Calculated properties

Compound  Space group  observed  Theory  Volume [Å³/atom]
NiCu3Al8  Pm-3m, #221  -  r2SCAN  15.5
Li2Ti3N4  R-3m  -  r2SCAN  9.1
Ir5Be3Si2  R-3m  -  r2SCAN  11.6
UV2O8  Pnma, #62  volume 15.90 Å³/atom (diffraction)  r2SCAN  16.8